Li2O [Fm-3m], +1% biaxial strain in the (111) plane by PBE (remark: without LO-TO splitting) => maximum zone-center phonon frequency (no LO-TO splitting) 525 cm⁻¹; vs lab value: unstrained Li2O (antifluorite, Fm-3m): highest zone-centre phonon = 520 cm⁻¹ (powder, Raman spectroscopy)
ordered Sn0.25Si0.25Ge0.5 [P-4m2] by LDA => unit-cell edge length a 4.077 angstrom, lattice parameter c 5.789 angstrom, mass per unit volume 5.039 g/cm^3, nearest-neighbor distance averaged over all atoms 2.462 angstrom, smallest first-neighbour distance of germanium 2.422 angstrom, d_max from Ge to its first coordination shell 2.583 angstrom